Calculated properties

Within DFT-PBEsol, β-quartz silicon dioxide (under biaxial strain of -1.5% in the (10-10) plane) is found to have a volume of 13.7 Å³/atom. Measurements on unstrained SiO2 (P6222) find a volume of 13.23 Å³/atom (diffraction).

Within PBE+D3(BJ), TiHfS4 (P3m1, no. 156) is found to have a volume of 20.2 Å³/atom.

HfTaNb2N4 (P2/m) was studied in PET-OMat-S (machine-learned potential), where its volume equals 11.2 Å³/atom.

In4TeSe2S (P3m1, no. 156) was studied in PBE+D3(BJ), where its volume equals 29.8 Å³/atom.

Within LAK, Sc2AlN3 (C2/m, no. 12) is found to have a volume of 10.6 Å³/atom.

Within DFT-PBE, SnBi2Te4 (I-4m2) (+0.5% uniaxial strain along [001]) is found to have a volume of 36.1 Å³/atom.

Within MACE-MPA-0 (machine-learned potential), In4AlP2Sb3 (Imm2, no. 44) (under biaxial strain of -1% in the (001) plane) is found to have a volume of 30.3 Å³/atom.

Within PET-MAD-S 1.6+D3(BJ) (machine-learned potential), Li2BiSbO6 (R3, no. 146) is found to have a volume of 10.7 Å³/atom.

AlB2-type VB2 (P6/mmm) was studied in BLYP, where its volume equals 8.2 Å³/atom. Experimentally, it has a volume of 7.93 Å³/atom (295 K, diffraction).

Within SevenNet-0 (machine-learned potential), Al2GaP2As (Imm2) is found to have a volume of 21.6 Å³/atom.

BAl3N4 (P3m1, no. 156) was studied in DFT-PBE, where its volume equals 9.5 Å³/atom.

Within DFT-PBE, fcc nickel is found to have a volume of 10.9 Å³/atom. In experiments on Ni (Fm-3m), the volume is 10.94 Å³/atom (diffraction).

Within PBE+U, trirutile iron(III) tellurate is found to have a volume of 11.2 Å³/atom. In the lab, it shows a volume of 10.71 Å³/atom (diffraction).

Within DFT-PBEsol, SnSi7C8 (Cm, no. 8) (under biaxial strain of +1% in the (001) plane) is found to have a volume of 11.1 Å³/atom.

Within GFN1-xTB (tight binding), AlB3N4 (Imm2, no. 44) (P = 4 GPa) is found to have a volume of 9.6 Å³/atom.

Sb2SSeI2 (Pmn21, no. 31) (under biaxial strain of -1% in the (001) plane) was studied in PET-MAD-S 1.6+D3(BJ) (machine-learned potential), where its volume equals 30.7 Å³/atom.

Within DFT (LDA), cubic perovskite barium titanium oxide is found to have a volume of 12.3 Å³/atom. In experiments on it, the volume is 12.86 Å³/atom (diffraction).

PNbS4 (I-4, no. 82) (under biaxial strain of -1% in the (001) plane) was studied in SevenNet-l3i5 (machine-learned potential), where its volume equals 27.5 Å³/atom.

WMoS2Te2 (P3m1, no. 156) (under biaxial strain of -1.5% in the (0001) plane) was studied in SevenNet-0+D3(BJ) (machine-learned potential), where its volume equals 19.8 Å³/atom.

Within PW91, Zr3TaAl2C2 (P3m1, no. 156) ([0001] axis strained uniaxially by +1.5%) is found to have a volume of 16.6 Å³/atom.

Mo3WS8 (Imm2, no. 44) ([100] axis strained uniaxially by +0.5%) was studied in PBE+D3(BJ), where its volume equals 17.4 Å³/atom.

neodymium copper oxide (Nd2CuO4) (I4/mmm, no. 139) ([100] axis strained uniaxially by +1.5%) was studied in DFT-PBEsol, where its volume equals 12.8 Å³/atom. As measured, unstrained Nd2CuO4 (I4/mmm) has a volume of 13.53 Å³/atom (diffraction).

Within DFT-PBEsol, InGaAl4N6 (P3m1, no. 156) (under biaxial strain of +0.8% in the (11-20) plane) is found to have a volume of 11.5 Å³/atom.

Cd2SeTe (Cm, no. 8) (under biaxial strain of -1% in the (001) plane) was studied in PET-OMAD-S (machine-learned potential), where its volume equals 30.7 Å³/atom.

Within rev-vdW-DF2, W2SeTe3 (P3m1, no. 156) (P = 4 GPa) is found to have a volume of 23.1 Å³/atom.

Y3ScIn2N6 (Pmmm, no. 47) was studied in PET-OMAD-S (machine-learned potential), where its volume equals 13.3 Å³/atom.

Within SevenNet-l3i5 (machine-learned potential), In3Te2S (I4/mmm, no. 139) (P = 3 GPa) is found to have a volume of 26.6 Å³/atom.

SrSnSi2 (P4/mmm, no. 123) (P = 0.5 GPa) was studied in PET-OMAD-S (machine-learned potential), where its volume equals 21.8 Å³/atom.

MnCo2 (P-3m1, no. 164) (P = 2.5 GPa) was studied in DFT-PBEsol, where its volume equals 9.9 Å³/atom.

Rb3Au3Sb2 (R-3m) was studied in DFT-PBE, where its volume equals 35.0 Å³/atom. When it is measured, the volume is 32.49 Å³/atom (diffraction).

Within PET-OMAD-S+D3(BJ) (machine-learned potential), Ga8Se7S (Pm, no. 6) is found to have a volume of 22.5 Å³/atom.

Zn3S2Te (P3m1, no. 156) (under biaxial strain of -2% in the (0001) plane) was studied in PET-OMAD-S (machine-learned potential), where its volume equals 21.4 Å³/atom.